First-principles data

Task: estimate the r2SCAN result for Ta8Al (I4/mmm) (biaxial ε_∥ = -1%, (001) plane) (remark: without LO-TO splitting).
Answer: top zone-centre optical mode 322 cm-1

Q: What does r2SCAN give for ordered Ta1.75Nb0.25Mo (I4/mmm)?
A: The calculated band gap is 0.0 eV.

Task: estimate the r2SCAN+rVV10 result for MoAlOCl4 (C2/m).
Answer: formation energy -1.4 eV/atom

Q: What does r2SCAN give for Ti3GeO8 (Pmmm) (lattice fixed to that of Sn3GeO8)?
A: The average nearest-neighbor distance ⟨d_NN⟩ is 2.010 Å and the Ti-site bond length averaged over the 6 nearest neighbours is 2.029 Å.

Task: estimate the PBEsol result for CsNa2RhCl6 (R-3).
Answer: elastic constant C33 20.53 GPa, elastic constant C44 4.62 GPa, Poisson's ratio (Hill) 0.296, longitudinal wave velocity of the polycrystalline aggregate 2.925 km s⁻¹, S-wave velocity of the polycrystalline material 1.575 km s⁻¹ and Debye temperature (elastic) 168.1 K

Task: estimate the PBEsol result for Cd5OS4 (I-4m2).
Answer: Debye temperature (elastic) 212.4 K

Q: What does HSE06 give for Pt2CuLi (Pmmm)?
A: The density of states within about 0.2 eV of the Fermi energy is 0.334 states/eV per atom, the average Fermi velocity is 7.998 10⁵ m/s, the modulus of rigidity (Hill average) is 48.05 GPa, the VRH-averaged elastic modulus E is 129.6 GPa, the Poisson's ratio (Hill) is 0.349 and the longitudinal wave velocity of the polycrystalline aggregate is 3.834 km s⁻¹.

Q: What does PBEsol give for Cs2Sn2BrCl5 (Cm)?
A: The wavenumber of the lowest-lying optical phonon at the Brillouin zone centre (negative if imaginary) is -33.13 cm-1, the average high-frequency dielectric constant is 3.925 and the n_avg (long-wavelength limit, mean over directions) is 1.981.

Task: estimate the HSE12s result for MnCoGa (I4mm).
Answer: calculated band gap 0.0 eV

Task: estimate the HSE06 result for tetragonal AgGaS2 (biaxial ε_∥ = +3%, (110) plane) (remark: without LO-TO splitting).
Answer: top zone-centre optical mode 349 cm-1
In experiments on unstrained AgGaS2 (I-42d), the highest zone-centre phonon is 368 cm⁻¹ (a transverse E mode).

Task: estimate the HSE06+D3(BJ) result for IBr (P21/c) (remark: doubtful: it relaxed to a cell whose proportions differ from the given one's by over 8%).
Answer: wavenumber of the lowest-lying optical phonon at the Brillouin zone centre (negative if imaginary) 18.81 cm-1

Task: estimate the HISS result for TaV2Si6 (C222) (lattice fixed to that of TaNb2Si6).
Answer: calculated band gap 0.0 eV

Task: estimate the r2SCAN result for zincblende HgTe (biaxial ε_∥ = +1.2%, (001) plane).
Answer: crystal density 7.607 g cm⁻³, average nearest-neighbor distance ⟨d_NN⟩ 2.855 Å, minimum first-shell distance around Te 2.855 Å, maximum first-shell Te–neighbour separation r_max 2.855 Å and out-of-plane strain normal to (001) -1.710 %
Experimentally, unstrained HgTe (zincblende, F-43m) has a density of 8.12 g/cm³ (300 K).

Q: What does HSE06 give for FeAl (Pm-3m) (remark: doubtful: the run may have ended in a false, metastable or unconverged electronic or spin state)?
A: The cell volume per atom is 11 Å³/atom.
Measurements on it find a volume of 12.32 Å³/atom (diffraction).

Task: estimate the PET-OMAD-S (machine-learned potential) result for FeSi (Pm-3m) (at p = 12 GPa).
Answer: modulus of rigidity (Hill average) 151.6 GPa, VRH-averaged elastic modulus E 389.1 GPa, elastic constant C11 465.9 GPa, elastic constant C12 215.8 GPa, elastic constant C44 172.4 GPa and Poisson's ratio (Hill) 0.283
In the lab, FeSi (P213) at ambient pressure shows a shear modulus of 116.5 GPa (ultrasonic interferometry with synchrotron X-rays) and a Young's modulus of 310 GPa.

Q: What does MACE-MPA-0 (machine-learned potential) give for HfTi2C3 (P3m1) (remark: doubtful)?
A: The cell volume per atom is 13 Å³/atom.

Q: What does HSE06 give for KNa2P (Pmmn) (biaxial ε_∥ = -0.75%, (001) plane)?
A: The calculated lowest direct band-gap energy E_dir is 0.856 eV, the strain-induced change in total energy is 0.336 meV per atom and the average of the two in-plane principal stresses (tension taken as positive) is -0.256 GPa.

Task: estimate the PET-OMat-S (machine-learned potential) result for Ga6AlSb7 (I-4m2).
Answer: modulus of rigidity (Hill average) 29.61 GPa, VRH-averaged elastic modulus E 73.17 GPa, elastic constant C11 90.34 GPa, elastic constant C12 15.98 GPa, elastic constant C13 32.22 GPa and elastic constant C33 73.59 GPa

Q: What does PBEsol give for AcInSe2 (P21/m) (lattice fixed to that of AcInTe2)?
A: The ε_s is 38.

Task: estimate the r2SCAN result for BaGe2F6 (Immm).
Answer: cell volume per atom 17 Å³/atom

Q: What does r2SCAN-L give for PdPt2Sb2 (R-3m)?
A: The calculated band gap is 0.0 eV.

Q: What does r2SCAN give for TaGaP (P4/nmm) (remark: without LO-TO splitting)?
A: The top zone-centre optical mode is 332 cm-1.

Q: What does HSE06 give for Zn2GeSiN4 (I-4)?
A: The calculated lowest direct band-gap energy E_dir is 4.012 eV.

Task: estimate the PBEsol result for Zn5SeTe4 (R-3m) (remark: doubtful).
Answer: density of states within about 0.2 eV of the Fermi energy 0.383 states/eV per atom